rhombohedral NdMg₂Ni₉ (R3̄m, No. 166) | r2SCAN | shear modulus: 69 GPa | Young's modulus: 178 GPa
Hg2Mo3I7Br (P-1) | r2SCAN+rVV10 | shear modulus: 6 GPa | Young's modulus: 15 GPa
cubic Sm₆Ni₁₆AlSi₆ (Fm3̄m, No. 225) | r2SCAN | shear modulus: 60 GPa | Young's modulus: 157 GPa
Ni31MnO32 (Pmmm) | r2SCAN+U | shear modulus: 106 GPa | Young's modulus: 273 GPa
orthorhombic Y₂Ni₄Al₃ (Cmce, No. 64) | r2SCAN | shear modulus: 44 GPa | Young's modulus: 117 GPa
orthorhombic HfZrC (Imma, No. 74) | r2SCAN | shear modulus: 77 GPa | Young's modulus: 196 GPa
rhombohedral HfTi₄N₅ (R3̄m, No. 166) | r2SCAN | shear modulus: 180 GPa | Young's modulus: 444 GPa; vs lab value: Ti0.8Hf0.2N (alloy, Fm-3m): Young's modulus = 447 GPa (film, Berkovich nanoindentation)
Na2MgI2Br2 (Cmmm) | r2SCAN+rVV10 | shear modulus: 11 GPa | Young's modulus: 27 GPa
tetragonal Pt₈Pb (I4/mmm, No. 139) | r2SCAN | shear modulus: 42.5 GPa | Young's modulus: 120 GPa
trigonal Nd₂O₂S (neodymium oxysulphide) (P3̄m1, No. 164) | r2SCAN | shear modulus: 60 GPa | Young's modulus: 154 GPa
trigonal TaNb₂AuC₂S (P3m1, No. 156) | r2SCAN | shear modulus: 77 GPa | Young's modulus: 201 GPa
Lu2O2Se (P63/mmc) | r2SCAN+rVV10 | shear modulus: 72 GPa | Young's modulus: 183 GPa
triclinic Mo₂O₅F₂ (P1, No. 1) | r2SCAN+U+rVV10 | shear modulus: 26 GPa | Young's modulus: 57 GPa
monoclinic Cs₃K₂Ti₈O₁₈ (Pm, No. 6) | r2SCAN | shear modulus: 24 GPa | Young's modulus: 60 GPa
orthorhombic SrLaCuSe₃ (Pnma, No. 62) | r2SCAN | shear modulus: 30 GPa | Young's modulus: 77 GPa
SmCo2Ge2 (I4/mmm) | r2SCAN | shear modulus: 73 GPa | Young's modulus: 182 GPa
Ti2VC3 (P-3m1) | r2SCAN | shear modulus: 211 GPa | Young's modulus: 507 GPa
monoclinic SrNd₂Ga₂O₇ (Cc, No. 9) | r2SCAN | shear modulus: 78.2 GPa | Young's modulus: 201 GPa
orthorhombic CsBiO₂ (Pbcm, No. 57) | r2SCAN+rVV10 | shear modulus: 11 GPa | Young's modulus: 28 GPa
triclinic Y₈BiMn₇O₂₄ (P1̄, No. 2) | r2SCAN+U | shear modulus: 62 GPa | Young's modulus: 166 GPa
triclinic Sr₄AgInTe₂O₁₂ (P1̄, No. 2) | r2SCAN | shear modulus: 47 GPa | Young's modulus: 125 GPa
cubic Zr₂CO (Fd3̄m, No. 227) | r2SCAN | shear modulus: 125 GPa | Young's modulus: 313 GPa
tetragonal Cd₂ZnBeSe₄ (I4̄, No. 82) | r2SCAN | shear modulus: 25 GPa | Young's modulus: 67 GPa
tetragonal TcPt₄ (I4/m, No. 87) | r2SCAN | shear modulus: 100 GPa | Young's modulus: 267 GPa